Calculated properties

Calculations on P₃N₃Br₆ (Cm) with r2SCAN+D4 yield an enthalpy of formation of -0.39 eV per atom.
Calculations on Rb₂Hg₃F₉ (P-3m1) with r²SCAN yield a shear modulus of 16.8 GPa and a modulus of elasticity of 46.3 GPa.
Calculations on Mn₂O₃(OH) (P2₁/m) with r2SCAN+rVV10 yield a volume of 9.1 Å^3/atom.
Calculations on CaYAlO₄ (I4mm) with HSE06 yield an enthalpy of formation of -3.32 eV per atom.
Calculations on ordered Cs₀.₅Rb₀.₅PaS₃ (Fm-3m) with DD-r2SCANH with spin-orbit coupling yield a DD-r²SCANH Eg(min. direct) − Eg(fundamental) of 0.00 eV.
With r²SCAN, we obtain for TlScTe₂ (R-3m) an enthalpy of formation of -1.09 eV per atom.
With r2SCAN+rVV10, we obtain for BiPdO₃ (Cmcm) a net magnetization of 0.00 μB/atom.
With r²SCAN, we obtain for GdYAl2O6 (P21/m) a volume of 10.3 Å^3/atom.
With r²SCAN, we obtain for CaRhBi (Pnma) a mass per unit volume of 8.43 g/cm³, an E_compound − E_competing phases of -18 meV atom⁻¹, a cohesive energy (E_coh) of 3.92 eV per atom and a N(EF) of 0.51 per eV per atom.
Calculations on Cs₂IrO₃ (Immm) with r2SCAN+rVV10 (remark: the magnetic order is undecided) yield a largest atomic magnetic moment of 0.56 μ_B, a magnetic polarization J of 0.15 T, a Fermi-level spin polarization magnitude of 55 % and an energy of the lowest non-ferromagnetic order relative to the ferromagnetic state of 0.0 meV per magnetic atom.
With r2SCANh, we obtain for Ca₆N₃IBr₂ (P-3m1) a volume of 21.1 Å^3/atom.
Calculations on La3W2N7 (Fmm2) with PBE yield a volume of 14.1 Å^3/atom.
Calculations on cubic K₂SiF₆ with HSE06 yield a theoretical band gap Eg of 9.93 eV. As measured, K2SiF6 (Fm-3m) has an optical gap of 9.6 eV (powder, 7.3 K, exciton peak in synchrotron VUV luminescence excitation spectrum).
Calculations on Tl₂ZrS₃ (P2₁/m) with rev-vdW-DF2 yield a ΔE for S(s) release of 1.25 eV per atom and a first-stage gravimetric sulfur release capacity of 5.4 %.
With PBE, we obtain for Dy₂NiB₆ (P4/mbm) a shear modulus of 146 GPa and a modulus of elasticity of 346 GPa.
Calculations on V₃Mn (Pm-3n) with PBE yield a volume of 12.7 Å^3/atom.
Calculations on ordered Mg₀.₂₅Zn₀.₇₅Te (P-4m2) with r2SCAN+rVV10 yield an enthalpy of formation of -0.65 eV per atom.
With r2SCAN+rVV10, we obtain for Ag₂Zr₅Se₁₁ (C2/m) an enthalpy of formation of -1.29 eV per atom.
With r²SCAN, we obtain for EuTiSbO6 (P312) (remark: the magnetic order is undecided) a largest atomic magnetic moment of 5.97 μ_B, a magnetic polarization J of 0.60 T and an energy of the lowest non-ferromagnetic order relative to the ferromagnetic state of 1 meV per magnetic atom.
With HSE06, we obtain for LiScS2 (R-3m) a Heyd–Scuseria–Ernzerhof (HSE06) bulk modulus B of 58 GPa, a shear modulus calculated with the HSE06 hybrid functional of 39 GPa and a Young's modulus E from the HSE06 hybrid functional of 95 GPa.
Calculations on CsCuF₄ (I4/mcm) with HSE06 yield a theoretical smallest direct band-gap energy Eg,dir of 4.16 eV.
Calculations on Sc₅Re₂C₇ (Cmmm) with r²SCAN yield a mass per unit volume of 6.63 g/cm³, an E_compound − E_competing phases of -82 meV atom⁻¹, a cohesive energy (E_coh) of 6.93 eV per atom and a N(EF) of 0.18 per eV per atom.
Calculations on OsSbTe (P21/c) with PBE yield a net magnetization of 0.00 μB/atom.
Calculations on MnIr₃Al₂ (P-3m1) with r²SCAN yield an enthalpy of formation of -0.86 eV per atom.